Calculated properties

Ti$_{5}$Mo$_{6}$Cu (Immm)
functional: DFT (PBEsol)
lowest optical phonon at the zone centre (negative if imaginary): 81.54 cm⁻¹

Mg$_{3}$WO$_{6}$ (R3)
functional: MACE-MPA-0 (machine-learned potential)
lowest optical phonon at the zone centre (negative if imaginary): 178.4 cm⁻¹

Ca$_{2}$BiI (R$\bar{3}$m)
functional: DFT (PBEsol)
lowest optical phonon at the zone centre (negative if imaginary): 46.28 cm⁻¹

Li$_{2}$Al$_{2}$GeO$_{6}$ (C2/m)
functional: SevenNet-l3i5 (machine-learned potential)
lowest optical phonon at the zone centre (negative if imaginary): 169.7 cm⁻¹

W$_{3}$Co$_{3}$Al$_{2}$ (R32)
functional: EAM (force field)
lowest optical phonon at the zone centre (negative if imaginary): 75.65 cm⁻¹

Ti$_{2}$Mn$_{2}$Ir$_{2}$GaAl (P$\bar{4}$m2)
functional: DFT-LDA
lowest optical phonon at the zone centre (negative if imaginary): 112.2 cm⁻¹

Ni$_{5}$CuAl$_{4}$ (P4/mmm)
functional: MACE-MPA-0 (machine-learned potential)
lowest optical phonon at the zone centre (negative if imaginary): 89.31 cm⁻¹

PbFCl-type BaFBr
functional: DFT (PBEsol)
lowest optical phonon at the zone centre (negative if imaginary): 73.28 cm⁻¹
mean electronic relative permittivity: 3.360
long-wavelength refractive index (mean over directions): 1.833
birefringence (extraordinary less ordinary index): -0.024
expt.: refractive index 1.738 (powder, at 589 nm, in the basal plane, grain immersion in white light)